Computed values

Q: What does DFT (r2SCAN) give for Sr₆Pb₂SO (Fm-3m, #225)?
A: The volume is 31.6 Å³/atom.

Task: estimate the DFT (r2SCAN) result for AuSnAs (P3m1, #156).
Answer: volume 21.8 Å³/atom

Q: What does MACE-MPA-0 (machine-learned potential) give for SrGdO4 (Cm)?
A: The volume is 15.6 Å³/atom.

Experimentally, GaSe (P63/mmc) has a volume of 24.24 Å³/atom (diffraction).
Q: What does rev-vdW-DF2 give for γ-GaSe (R3m, #160)?
A: The volume is 24.9 Å³/atom.

Q: What does rev-vdW-DF2 give for MoWSi4 (Cmmm)?
A: The volume is 13.7 Å³/atom.

Task: estimate the hybrid DFT (HSE06) result for HgAl₄As₄Se (R3m, #160).
Answer: volume 24.0 Å³/atom

Task: estimate the MACE-MPA-0 (machine-learned potential) result for AgScO2 (P63/mmc).
Answer: volume 14.3 Å³/atom

Q: What does HSE06+D3 give for PdS₂Cl₆ (P-1, #2) (pressure: 2 GPa)?
A: The volume is 23.5 Å³/atom.

Task: estimate the DFT-PBEsol result for NbPt (P4/mmm, #123).
Answer: volume 15.8 Å³/atom

Experiment gives Ba2ZrO4 (I4/mmm) a volume of 17.16 Å³/atom (diffraction).
Q: What does PET-OMAD-S (machine-learned potential) give for Ruddlesden-Popper Ba2ZrO4 (I4/mmm)?
A: The volume is 16.6 Å³/atom.

Task: estimate the DFT-PBEsol result for YIr₄In (F-43m, #216).
Answer: volume 17.1 Å³/atom

Q: What does SCAN+rVV10 give for SnIn₂Se₄ (R-3m, #166)?
A: The volume is 25.9 Å³/atom.

Q: What does DFT (r2SCAN) give for LaAlTe₂ (Pm, #6)?
A: The volume is 29.8 Å³/atom.

Q: What does LAK give for Ti3AlC (Pm-3m)?
A: The volume is 14.8 Å³/atom.

Q: What does DFT (r2SCAN) give for Ag₂SiSe₃ (P2₁/c, #14) (uniaxial strain ε = -1.2% along [010])?
A: The volume is 24.3 Å³/atom.

Q: What does DFT (r2SCAN) give for TaNbCuAl₃ (R3m, #160)?
A: The volume is 15.0 Å³/atom.

Q: What does PET-OMat-S (machine-learned potential) give for Be₂CdS₂Se (Cmc2₁, #36)?
A: The volume is 18.5 Å³/atom.

Q: What does BEEF-vdW give for BeZn₄S₅ (I-4m2, #119) ((001) in-plane biaxial strain of +2.4%)?
A: The volume is 19.6 Å³/atom.

Experimentally, unstrained GeO2 (P42/mnm) has a volume of 9.22 Å³/atom (diffraction).
Q: What does SG4 give for rutile GeO₂ (P4₂/mnm, #136) (uniaxial strain ε = +1% along [001])?
A: The volume is 9.4 Å³/atom.

Task: estimate the HSE06+D3(BJ) result for NbSe2H (R3m).
Answer: volume 15.5 Å³/atom

Task: estimate the DFT (LDA) result for GeSiC₂ (R3m, #160) (pressure: 10 GPa).
Answer: volume 10.9 Å³/atom

Measurements on unstrained Ag2O3 (Fdd2) find a volume of 12.36 Å³/atom (diffraction).
Task: estimate the DFT-PBEsol result for Ag₂O₃ (Fdd2, #43) (uniaxial strain ε = -1.5% along [001]).
Answer: volume 12.3 Å³/atom

Q: What does DFT (r2SCAN) give for Zr₂VN₃ (Amm2, #38)?
A: The volume is 11.1 Å³/atom.

When HgI2 (Cmc21) at ambient pressure is measured, the volume is 40.75 Å³/atom (diffraction).
Task: estimate the MACE-MPA-0+D3(BJ) (machine-learned potential) result for yellow HgI₂ (Cmc2₁, #36) (pressure: 0.5 GPa).
Answer: volume 36.3 Å³/atom

Task: estimate the DFT (r2SCAN) result for LaTi2Zn (P4mm).
Answer: volume 20.8 Å³/atom

Task: estimate the hybrid DFT (HSE06) result for ZnN₆ (C2, #5).
Answer: volume 15.1 Å³/atom

Q: What does DFT (r2SCAN) give for Cs4Au2SbP (Amm2)?
A: The volume is 38.9 Å³/atom.

Q: What does r²SCAN+rVV10 give for Ge₂Y₂S₅ (P-3m1, #164)?
A: The volume is 22.9 Å³/atom.

Q: What does HISS give for TiWAl (Fmm2, #42)?
A: The volume is 15.7 Å³/atom.

Task: estimate the DFT (r2SCAN) result for V6In2N (Fm-3m).
Answer: volume 13.7 Å³/atom

Task: estimate the DFT-PBEsol result for YAuSe2 (R-3m).
Answer: volume 29.5 Å³/atom

Task: estimate the PET-MAD-S 1.6 (machine-learned potential) result for Al₇PAs₄Sb₂ (R3m, #160).
Answer: volume 24.3 Å³/atom